MoCr5AlGa (Pmm2)
functional: PBEsol
V/N: 12.3 Å³ per atom

Hg2PbTe3 (P-3m1, #164), at a pressure of 3 GPa
functional: r²SCAN
V/N: 28.6 Å³ per atom

Pt4S (P-421c), at 2.5 GPa
functional: r²SCAN
V/N: 15.1 Å³ per atom

MnSb2Tb (P4/nmm, #129), biaxially strained by +1.2% in the (001) plane
functional: r²SCAN
V/N: 25.0 Å³ per atom

Ruddlesden-Popper O4SnSr2 (I4/mmm, #139), at a pressure of 6 GPa
functional: PET-MAD-S 1.6 (machine-learned potential)
V/N: 14.2 Å³ per atom

Co5Fe2Ni3 (Amm2, #38)
functional: SevenNet-0 (machine-learned potential)
V/N: 10.8 Å³ per atom

CoGe2Ir3 (P-6m2, #187)
functional: r²SCAN
V/N: 13.7 Å³ per atom

Ir2O12P5 (C2/m, #12)
functional: SevenNet-0 (machine-learned potential)
V/N: 14.6 Å³ per atom

AlB2-type B2Ta (P6/mmm, #191), -1% axial strain in the [0001] direction
functional: PET-OMat-S (machine-learned potential)
V/N: 9.2 Å³ per atom
expt.: unstrained B2Ta (P6/mmm): volume = 8.93 Å³/atom (diffraction)

AgAuNa2Te2 (Pmmn, #59)
functional: r²SCAN
V/N: 26.6 Å³ per atom

In5NiYb (P4/mmm, #123)
functional: PBEsol
V/N: 21.6 Å³ per atom

AlAuB4 (P6/mmm, #191), at a pressure of 9 GPa
functional: CHGNet 0.3.0 (machine-learned potential)
V/N: 9.4 Å³ per atom

GeRu2 (P63/mmc, #194)
functional: BEEF-vdW
V/N: 14.4 Å³ per atom

AsB4Ga8PSb10 (Cm, #8)
functional: PBEsol
V/N: 23.6 Å³ per atom

Ag2CdSSe3Si (Cm, #8)
functional: WC
V/N: 24.1 Å³ per atom

Al2CaGePd (I4mm, #107)
functional: r²SCAN+rVV10+SOC
V/N: 18.8 Å³ per atom

C14H8N2Se3 (Pca21, #29), at a pressure of 2 GPa
functional: PET-OMat-S+D3(BJ) (machine-learned potential)
V/N: 10.9 Å³ per atom
expt.: C14H8N2Se3 (Pca21) at ambient pressure: volume = 12.67 Å³/atom (296 K, diffraction)

Cu3NiRu5 (Imm2, #44), biaxially strained by +1% in the (001) plane
functional: MACE-MPA-0 (machine-learned potential)
V/N: 13.1 Å³ per atom

AlMgPt2 (P4/mmm, #123)
functional: PET-OMAD-S (machine-learned potential)
V/N: 14.9 Å³ per atom

Au3In3Pd2 (P-62m, #189)
functional: r²SCAN
V/N: 18.5 Å³ per atom

MoIrCo5Al (Amm2), -1% biaxial strain in the (100) plane
functional: MACE-MPA-0 (machine-learned potential)
V/N: 11.9 Å³ per atom

Mo4AuGeC2 (P-6m2)
functional: PBEsol
V/N: 13.4 Å³ per atom

Pb2SnTe4Zn (P4/mmm, #123), at a pressure of 8 GPa
functional: PBEsol
V/N: 26.6 Å³ per atom

Cd2LaNi (Cmcm, #63), +1.5% axial strain in the [010] direction
functional: r²SCAN
V/N: 21.8 Å³ per atom

ordered Sn0.5Ge0.25Si0.25 (R3m, #160)
functional: r²SCAN
V/N: 28.1 Å³ per atom

Mo4Nb3W2 (P-3m1, #164)
functional: r²SCAN-L
V/N: 16.5 Å³ per atom

CdGa4Sb4Se (R3m), -1.6% biaxial strain in the (0001) plane
functional: HSE06
V/N: 28.2 Å³ per atom

CuPt7 (Fm-3m, #225), at a pressure of 5 GPa
functional: rMS-RPBEl
V/N: 14.3 Å³ per atom
expt.: CuPt7 (Fm-3m) at ambient pressure: volume = 14.77 Å³/atom (diffraction)

ClLaSe (Pnma, #62)
functional: PBEsol
V/N: 24.3 Å³ per atom

Ba2CoLiN (P4/mmm, #123)
functional: LDA
V/N: 22.4 Å³ per atom

Mo3Ni2O8 (P63mc, #186)
functional: PBEsol
remark: doubtful: this method may have relaxed the cell to another structure than the given one
V/N: 11.0 Å³ per atom

Co4PtTi5 (P4/mmm, #123)
functional: PBEsol
V/N: 13.1 Å³ per atom